Calculated properties

Crystal & Symmetry & Functional & V/N [Å³/atom] & lab value \\
\hline
NiSi (nickel monosilicide) & C2/m, no. 12 & GGA-PBEsol & 12.4 & NiSi (Pnma): volume 12.09 Å³/atom (diffraction) \\